Computed values

crystal; space group; case; observed; theory; remark; result
MgCd2ZnTe4; I-4; -; -; optB86b-vdW; -; "calculated widest gap near the Fermi level 1.013 eV; calculated gap between filled and empty levels 1.013 eV"
NbP; I41md; -; a = 3.33, c = 11.38 Å (NbAs type), density 6.504 g/cm³ (X-ray); DFT (PBEsol); -; "lattice constant a 3.321 Å; lattice constant c 11.27 Å; density 6.621 g/cm³; mean distance to the nearest neighbour 2.516 Å; mean distance from Nb to its 6 nearest neighbours 2.522 Å"
half-Heusler NbFeSb; -; neutral Fe vacancy (V_{Fe}), 24-atom cell; -; DFT (PBEsol); doubtful: the moment doesn't fit the electron count, so bands are partly filled on this k-mesh; "net spin moment of the cell 1.777 μB; largest spin moment on one atom 0.145 μB"
trigonal Ge3Si(11-20); P3m1; 5.9 Å film, hydrogen-capped; -; DFT (PBEsol); -; electron affinity 3.07 eV
LiAg2Cd; -; (110) film, about 9 Å thick; -; DFT (PBEsol); -; "lattice constant a 4.534 Å; lattice constant b 6.426 Å; mean distance to the nearest neighbour 2.753 Å; height between the outermost atoms 7.689 Å"
B27 TiSi; -; neutral Ti vacancy (V_{Ti}), 32-atom cell; -; DFT (LDA); -; density of states within about 0.4 eV of the Fermi level 0.502 states/eV per atom
full-Heusler LiPd2Ge(110); -; 10.6 Å film; -; r²SCAN+rVV10; -; work function 4.25 eV
rhombohedral BiSbSeTe2; R3m; two-dimensional crystal, 1 layer; -; LAK; -; calculated smallest direct gap 1.378 eV
rhombohedral AgSbTe2; -; -; AgSbTe2 (Fm-3m): formation enthalpy -44.5 kJ/mol (298 K, EMF); PET-OMAD-S (machine-learned potential); -; energy of formation -0.08 eV per atom
PbSnSe3; -; two-dimensional crystal; -; SCAN; doubtful; work function 5.98 eV
MgTiB4; P6/mmm; -; -; DFT (PBEsol); doubtful: it includes the strain energy of another functional's geometry; energy of formation -0.60 eV per atom
Sn2SiGe3; P3m1; Al substituting for Sn (next to 3 Ge and 1 Si), 1 in 8; -; DFT (PBEsol); -; density of states within about 0.4 eV of the Fermi level 0.152 states/eV per atom
rhombohedral Ga4AlP5; R3m; -; -; DFT (PBEsol); -; "calculated widest gap near the Fermi level 1.443 eV; calculated gap between filled and empty levels 1.443 eV"
tetragonal Nb4CoSi(101); P4/mcc; 5.8 Å film; -; DFT (PBEsol); -; work function 4.07 eV
trigonal WMoS2Se2; P3m1; Te-on-S substitution (Te_{S}) (next to 3 Mo), 1 in 8; -; PET-OMat-S+D3(BJ) (machine-learned potential); -; substitution energy 1.10 eV
rhombohedral C; R-3m; two-dimensional crystal, 2 layers; C (graphene monolayer, P63/mmc): work function 4.4 eV (monolayer, UPS); rev-vdW-DF2; doubtful; work function 4.43 eV
α-HgI2; P42/nmc; sheet, 1 layer; -; GLLB-SC; -; mean electron mass 0.50 electron masses
trigonal SnSi4C5; P3m1; In-on-Sn substitution (In_{Sn}), 1 in 4; -; DFT (PBEsol); -; substitution energy 0.71 eV
wurtzite AlP(10-10); P6_3mc; 13.5 Å film; -; DFT (PBE); -; ionization potential 5.69 eV
rhombohedral Ti2CN(11-20); R-3m; 4.5 Å film; -; DFT (PBEsol); -; work function 3.92 eV
orthorhombic WIrO4; Cmmm; neutral O vacancy (V_{O}) (next to 2 Ir and 1 W), 24-atom cell; -; DFT (PBEsol); -; density of states within about 0.4 eV of the Fermi level 0.347 states/eV per atom
cubic ZrW2; Fd-3m; Nb-on-W substitution (Nb_{W}), 1 in 16; -; DFT (PBE); -; density of states within about 0.4 eV of the Fermi level 0.536 states/eV per atom
Mg3ZnO4; R-3m; N substituting for O (next to 6 Mg), 1 in 36; -; DFT (PBE); -; "net spin moment of the cell 1 μB; largest spin moment on one atom 0.559 μB"
Hf2TaTiSi8; Pm; -; -; PET-MAD-S 1.6 (machine-learned potential); -; energy of formation -0.49 eV per atom